## chlorogermane (#36), +2% biaxial strain in the (001) plane
r2SCAN+rVV10 results
calculated bandgap: 5.23 eV

## Ba2FePtO6 (#225), -0.8% biaxial strain in the (110) plane
HSE results
maximum site-projected spin moment: 4.126 Bohr magnetons

## fluorite zirconia
HSE results
calculated bandgap: 4.99 eV
expt.: band gap 5.8 eV (cubic fluorite, indirect)

## Zr6PdSn (#143)
GGA-PBEsol results
average volume per atom: 20.6 A^3/atom

## LiMgFeO3 (#44), +1.5% uniaxial strain along [001]
r²SCAN results
magnetic moment per atom: 0.00 μ_B/atom

## YRu (#166)
HSE results
formation energy from the elements: -0.01 eV/atom

## delafossite copper aluminum oxide (#166)
LDA results
average volume per atom: 9.7 A^3/atom
expt.: volume 10.04 Å³/atom (diffraction)

## Ga6N2P3Sb (#6)
GGA-PBEsol results
calculated bandgap: 0.00 eV

## Au4Ag3 (#71)
GGA-PBEsol results
bulk modulus B_0: 151 GPa

## HCl (Pnma), at 3 GPa
rev-vdW-DF2 results
electron effective mass m*: 0.66 mₑ

## Ba2CoCuN2 (#47)
BLYP results
remark: doubtful: it includes the strain energy of another functional's geometry
formation energy from the elements: -0.53 eV/atom

## h-ditungsten trinitride, at 6 GPa
HSE03 results
DOS within ~0.2 eV of E_F: 0.291 states/eV per atom

## Pd3In (#221), +1.6% uniaxial strain along [111]
r²SCAN results
cell parameter a: 4.015 angstrom
mass per unit volume: 11.14 g/cm^3
mean nearest-neighbour (NN) spacing: 2.819 angstrom
shortest In–neighbor distance in the first coordination shell: 2.819 angstrom
first-shell In bond distance (max.): 2.858 angstrom
mean transverse strain ε_trans: -0.480 %

## ScPb2TaO6 (#87), at 6 GPa
PET-OMAD-S (machine-learned potential) results
enthalpy relative to the Fm-3m phase: -20.03 meV per atom

## IrAgCu2Co4 (#156)
GGA-PBEsol results
DOS within ~0.2 eV of E_F: 0.744 states/eV per atom
spin polarisation of the electronic states near the Fermi level: -56.48 %
maximum site-projected spin moment: 1.861 Bohr magnetons

## CrAu5 (C2/m)
BEEF-vdW results
magnetic moment per atom: 0.00 μ_B/atom